First-principles data

formula	symmetry	system	observed	method	remark	result
Sc3S4	C2/m	-0.75% biaxial strain in the (010) plane	-	DFT-r2SCAN	-	DOS within ~0.2 eV of EF 0.294 states/eV per atom; strain energy per atom 1.294 meV atom⁻¹; average of the two in-plane principal stresses (tension taken as positive) -1.202 GPa
AgAu8	I4/mmm, No. 139	-0.5% uniaxial strain along [110]	-	HISS	-	DOS within ~0.2 eV of EF 0.220 states/eV per atom
Sc4In3Te	Cmmm	-	-	DFT (LDA)	-	DOS within ~0.2 eV of EF 0.720 states/eV per atom
WBO4	I-4, No. 82	-	-	BLYP	-	DOS within ~0.2 eV of EF 0.708 states/eV per atom
In3VTi4	I4/mmm, No. 139	-	-	DFT-r2SCAN	-	DOS within ~0.2 eV of EF 0.560 states/eV per atom; modulus of rigidity (Hill average) 42.41 GPa; Hill-averaged Young's modulus 113.6 GPa; elastic stiffness constant C11 207.2 GPa; elastic stiffness constant C12 40.88 GPa; elastic stiffness constant C13 107.9 GPa
FeZr5	C2/m, No. 12	-	-	vdW-DF-C09	-	DOS within ~0.2 eV of EF 1.157 states/eV per atom
CoTi	Pm-3m, No. 221	-1.2% uniaxial strain along [111]	-	vdW-DF	-	DOS within ~0.2 eV of EF 1.125 states/eV per atom; Fermi-surface average of vF 3.048 10⁵ m/s; spin polarisation of the electronic states near the Fermi level 20.55 %; maximum local spin moment 0.827 μ_B; strain energy per atom 1.152 meV atom⁻¹; σ_uniaxial (tensile > 0) -1.954 GPa
MnAuO2	R-3m, No. 166	on the lattice of AuCoO2	-	DFT-r2SCAN	-	DOS within ~0.2 eV of EF 0.518 states/eV per atom; Fermi-surface average of vF 2.272 10⁵ m/s; spin polarisation of the electronic states near the Fermi level 98.22 %; maximum local spin moment 3.752 μ_B
Ga4NP2Sb	Pmm2, No. 25	-	-	DFT-HSE06	-	DOS within ~0.2 eV of EF 0.067 states/eV per atom
LaFe2Zn2C	P4/mmm	-	-	r²SCAN+rVV10	doubtful: the run may have ended in a false, metastable or unconverged electronic or spin state	DOS within ~0.2 eV of EF 0.611 states/eV per atom; spin polarisation of the electronic states near the Fermi level -36.29 %; maximum local spin moment 2.443 μ_B
VHf6Sb2	P-62m, No. 189	-	-	DFT-HSE06	-	DOS within ~0.2 eV of EF 0.546 states/eV per atom
ZnNiAs	F-43m, No. 216	-	-	DFT-HSE06	-	DOS within ~0.2 eV of EF 0.324 states/eV per atom; Fermi-surface average of vF 9.206 10⁵ m/s
Al2SnC	R-3m, No. 166	-	-	MS2	-	DOS within ~0.2 eV of EF 0.246 states/eV per atom; Fermi-surface average of vF 10.21 10⁵ m/s
Rb2CuNiCl6	P-3m1	-	-	PBEsol+SOC	doubtful: the average over energy may be far from the value at the Fermi level itself, and can even change the other way	DOS within ~0.2 eV of EF 0.546 states/eV per atom
Ni3Ru3Ge2Si2	Cm, No. 8	+1% biaxial strain in the (010) plane, other dimensions held	-	DFT-PBEsol	-	DOS within ~0.2 eV of EF 0.711 states/eV per atom; strain energy per atom 3.191 meV atom⁻¹; average of the two in-plane principal stresses (tension taken as positive) 3.641 GPa
L12 Fe3Ga	Pm-3m	+1.5% uniaxial strain along [111], other dimensions held	unstrained Fe3Ga (Fm-3m): ordered moment 2.5 μB (for Fe)	optPBE-vdW	-	DOS within ~0.2 eV of EF 0.511 states/eV per atom; Fermi-surface average of vF 2.747 10⁵ m/s; spin polarisation of the electronic states near the Fermi level -39.03 %; maximum local spin moment 2.369 μ_B; strain energy per atom 2.404 meV atom⁻¹; σ_uniaxial (tensile > 0) 4.517 GPa
InCr	Fd-3m, No. 227	-	-	HISS	-	DOS within ~0.2 eV of EF 0.295 states/eV per atom; maximum local spin moment 4.369 μ_B
SmFeGe	P4/nmm	-	-	PBEsol+U+SOC	-	DOS within ~0.2 eV of EF 1.370 states/eV per atom; maximum local spin moment 5.153 μ_B; maximum magnitude of the site-projected orbital moment 2.009 μ_B
AlZn3La	I4mm, No. 107	-0.8% uniaxial strain along [110]	-	WC	-	DOS within ~0.2 eV of EF 0.446 states/eV per atom; strain energy per atom 0.349 meV atom⁻¹; σ_uniaxial (tensile > 0) -0.734 GPa
In5Co4Fe	P4/mmm, No. 123	-	-	DFT-r2SCAN	-	DOS within ~0.2 eV of EF 0.571 states/eV per atom; spin polarisation of the electronic states near the Fermi level -38.73 %; maximum local spin moment 2.881 μ_B
BiPd2Cu6Sb	P-6m2, No. 187	-	-	BLYP	doubtful	DOS within ~0.2 eV of EF 0.310 states/eV per atom
Re4Cr3	I4/mmm, No. 139	+1.5% shear strain between [100] and [001]	-	DFT-r2SCAN	-	DOS within ~0.2 eV of EF 0.964 states/eV per atom; strain energy per atom 1.366 meV atom⁻¹; shear component of the stress tensor 2.215 GPa
Hf2LiCl6	P-31m, No. 162	-	-	DFT-PBEsol	-	DOS within ~0.2 eV of EF 0.762 states/eV per atom
CsTmTe2	R-3m, No. 166	-	-	DFT (LDA)	-	DOS within ~0.2 eV of EF 3.855 states/eV per atom; Fermi-surface average of vF 0.473 10⁵ m/s; spin polarisation of the electronic states near the Fermi level -88.39 %; maximum local spin moment 1.474 μ_B